Calculations on Mo1 N2 (space group Fd3̄m, No. 227) with DFT-r2SCAN yield a calculated bandgap of 0.4 eV. Calculations on Be1 Cd2 Se4 Zn1 (space group R3m, No. 160) with SOGGA yield an electron band mass of 0.10 m0. With PET-OMat-S (machine-learned potential), we obtain for Al1 Fe6 Ga1 Si4 (space group I4/mmm, No. 139) a mean atomic volume of 11 Å³/atom. Calculations on Lu1 N1 O1 Zn1 (space group P4/mmm, No. 123) with DFT-HSE06 yield a calculated lowest direct bandgap of 1.315 eV. Calculations on Ag1 Co1 Ga2 Ni4 (space group I4/mmm, No. 139) with WC (remark: doubtful: it includes the strain energy of another functional's geometry) yield a mixing energy relative to CoNi₂Ga and AgNi₂Ga in the P4/mmm structure of 43.50 meV per atom. Calculations on Be3 O2 S1 (space group Cmc2₁, No. 36) with DFT-PBEsol yield a one-third of the trace of the high-frequency dielectric tensor of 4.389 and a static refractive index n(0) averaged over directions of 2.095. Calculations on Rb2YBiTe4 (space group P2/m) with v2-sregTM yield a calculated bandgap of 1.8 eV. Calculations on W3SSe5 (space group P3m1) with rVV10 yield a density of 8.647 g/cm³, a mean distance to the closest neighbouring atom of 2.559 Å, a length of lattice vector a of 3.340 Å, a unit cell dimension c of 19.45 Å and an average distance from the W site to its 6 nearest neighbors of 2.568 Å. Calculations on Al5 As1 Sb4 (space group Imm2, No. 44) with DFT-PBEsol yield an electron band mass of 0.38 m0. With SevenNet-l3i5+D3(BJ) (machine-learned potential), we obtain for Zn3Se2Te (space group Imm2) a ΔHf of -0.6 eV/atom. With r²SCAN+D3(BJ)-ATM, we obtain for Cu1 Mo1 Ti1 Zr1 (space group F4̄3m, No. 216) a DOS near EF (about ±0.2 eV) of 0.732 states/eV per atom, an average electron speed at the Fermi level of 3.846 10⁵ m/s, a directionally averaged bare plasma frequency of 4.545 eV and a direction-averaged resistivity scaling figure of merit (ρ0λ) of 10.08 10⁻¹⁶ Ω m². With WC, we obtain for Be2 Bi1 Li2 P1 (space group P4mm, No. 99) a ΔHf of -0.3 eV/atom. With DFT-PBEsol, we obtain for Hg2 Pb2 S5 Zn1 (space group I4̄m2, No. 119) a mh* (harmonic average over directions) of 0.797 m0. With DFT-r2SCAN, we obtain for KAgN2S6 (space group R3m) (remark: doubtful: two programs disagree under PBEsol) a unit cell dimension c of 19.79 Å and a mean nearest-neighbour (NN) distance of potassium for a coordination number of 16 of 3.540 Å. Calculations on Au1 Pt2 Zn1 (space group I4̄m2, No. 119) ((001) in-plane biaxial strain of -3%) with DFT-r2SCAN (remark: without LO-TO splitting) yield a highest optical phonon frequency at Γ of 176 cm-1. Calculations on Ba1 Cu2 O3 Se1 Ti1 (space group P1, No. 1) with DFT-PBEsol yield a lowest zone-centre optic mode frequency (negative when imaginary) of 78.94 cm-1, a one-third of the trace of the high-frequency dielectric tensor of 6.625 and a static refractive index n(0) averaged over directions of 2.574. With DFT-r2SCAN, we obtain for Fr2 K6 Se1 Te3 (space group Fmm2, No. 42) a lowest zone-centre optic mode frequency (negative when imaginary) of 24.50 cm-1, a one-third of the trace of the high-frequency dielectric tensor of 3.334 and a static refractive index n(0) averaged over directions of 1.826. Calculations on Co1 Pt3 (space group Pm3̄m, No. 221) ((001) in-plane biaxial strain of +3%) with DFT-r2SCAN (remark: without LO-TO splitting) yield a highest optical phonon frequency at Γ of 192 cm-1. With vdW-DF-cx, we obtain for Ba2 Cu1 P2 Pd1 (space group P6̄m2, No. 187) a mean atomic volume of 23 Å³/atom. With BLYP, we obtain for Ge2 Ir1 La1 Pd1 (space group I4̄m2, No. 119) a ΔHf of -0.7 eV/atom. Calculations on Re1 S2 Se2 Sn1 (space group P6̄m2, No. 187) with r²SCAN+rVV10 yield a mean atomic volume of 22 Å³/atom. With DFT-PBEsol, we obtain for Ba3Hf2TiO9 (space group P-3m1) (remark: without LO-TO splitting) a highest optical phonon frequency at Γ of 792 cm-1. Measurements on Ge1 Mg2 O4 (Fd-3m) find a highest zone-centre phonon of 777 cm⁻¹ (powder, Raman). Calculations on Ge1 Mg2 O4 (space group Fd3̄m, No. 227) with DFT-r2SCAN (remark: without LO-TO splitting) yield a highest optical phonon frequency at Γ of 771 cm-1. With DFT-PBEsol, we obtain for Ge1 Pb3 Se4 (space group P4/mmm, No. 123) a polycrystalline shear modulus in the Voigt-Reuss-Hill approximation of 31.51 GPa, a Hill-averaged Young's modulus of 79.42 GPa, an elastic modulus C11 of 96.62 GPa, an elastic modulus C12 of 58.85 GPa, an elastic modulus C13 of 11.16 GPa and an elastic modulus C33 of 141.6 GPa. With DFT (LDA), we obtain for Al2 S2 Se1 (space group I4₁md, No. 109) a low-frequency dielectric constant of 8. Calculations on Al3 Ru4 Sn1 (space group Pmmm, No. 47) with DFT-HSE06 yield a bulk modulus of 221 GPa. Calculations on CoCuPd8 (space group Cmmm) with SevenNet-0 (machine-learned potential) yield a lowest zone-centre optic mode frequency (negative when imaginary) of 78.63 cm-1. With DFT-HSE06, we obtain for Ga1 In1 S2 Se1 (space group Cm, No. 8) a mean atomic volume of 26 Å³/atom. Calculations on Cu2 Ga2 S5 (space group P3̄m1, No. 164) (lattice fixed to that of Mn₂Ga₂S₅) with rVV10 yield a lowest zone-centre optic mode frequency (negative when imaginary) of -86.34 cm-1. With r²SCAN+SOC, we obtain for Al2 Cd2 Se6 Zn1 (space group P1, No. 1) (remark: doubtful: it includes the strain energy of another functional's geometry) a ΔHf of -0.9 eV/atom. With DFT-PBEsol, we obtain for Li7 O6 Ta1 (space group R3, No. 146) (uniaxial [0001] strain of +2.4%, laterally clamped) a low-frequency dielectric constant of 14. With GLLB-SC, we obtain for Be3 Se4 Zn1 (space group P4̄3m, No. 215) (P = 4 GPa) a calculated bandgap of 4.2 eV.